First-principles data

| formula | space group | method | remark | formation energy [eV per atom] | measured |
|---|---|---|---|---|---|
| TiNbAl₆ | C2/m | AM05 | - | -0.4 | - |
| ZrPb₂CGe₂ | I-4m2 | r2SCAN | - | 0.7 | - |
| Cs₂Te (dicesium telluride) | Pnma | r2SCAN | - | -1.2 | formation enthalpy -1.254 eV per atom (at 298.15 K, by solution calorimetry) |
| GaAl₃Sb₄ | Pmm2 | SevenNet-l3i5 (machine-learned potential) | - | -0.2 | - |
| Ba₂Al₃Sn | Pmm2 | HSE06 | doubtful: it includes the strain energy of another functional's geometry | -0.4 | - |
| La₄Hg₃Ga | R-3m | PBEsol | - | -0.5 | - |
| MgTi₃C | Pm-3m | PBEsol | - | -0.4 | - |
| TaRh₂ | P6₃/mmc | LDA | doubtful: it includes the strain energy of another functional's geometry | -0.5 | - |
| Cd₄HgS₂Se₃ | R3m | r²SCAN+rVV10 | - | -0.7 | - |
| BeCu₂SiTe₄ | I-42m | PBEsol | - | -0.1 | - |
| In₂PbI₆ | R3 | PET-OMat-S (machine-learned potential) | - | -0.7 | - |
| Hg₂GeSiBi₄ | I-4 | HSE06 | - | 0.2 | - |
| Cd₂GeO₄ (cadmium orthogermanate) | C2/m | r2SCAN | - | -1.4 | - |
| MgAg2GeS4 | I-4 | r2SCAN | - | -0.7 | - |
| MgSn5 | Cmmm | PBEsol | - | -0.1 | - |
| LaTiNi₂Zn | I-4m2 | r2SCAN | - | -0.3 | - |
| V₄CN₃ | P2/m | PBEsol | doubtful: two programs disagree under PBEsol | -1.0 | - |
| MgAg₂PbSe₄ | I-42m | PBEsol | - | -0.3 | - |
| V₂WB₆ | R-3m | HSE06 | - | -0.6 | - |
| LiIrS2 | P3m1 | HSE06 | - | -0.9 | - |
| Cs2RbInF6 | R-3 | SevenNet-0 (machine-learned potential) | - | -2.7 | - |
| Nb₂AgCl₁₂ | P-1 | rVV10 | - | -1.3 | - |
| In3Ga2Al2P7 | I-4m2 | PET-OMAD-S (machine-learned potential) | - | -0.3 | - |
| CdZnSeTe | P3m1 | r2SCAN | - | -0.6 | - |
| Ga₄AlN₂Sb₃ | R3m | r²SCAN+SOC | - | 0.1 | - |
| ZrNbN2 | Pmmn | r²SCAN+D3(BJ) | - | -1.6 | - |
| Ti₆MoWCo₄ | I4/mmm | SCAN | doubtful: it includes the strain energy of another functional's geometry | -0.3 | - |
| Hf4AgGa | I422 | HSE06 | - | -0.1 | - |
| Bi₃O₄Cl | P4/mmm | r²SCAN+D4 | - | -1.4 | - |
| Sn5Te | C2/m | r²SCAN+SOC | doubtful: it includes the strain energy of another functional's geometry | 0.2 | - |
| Fr₂AsOF₅ | I4mm | optB86b-vdW | doubtful: it includes the strain energy of another functional's geometry | -2.4 | - |
| RhCoP | F-43m | r²SCAN+rVV10 | - | -0.6 | - |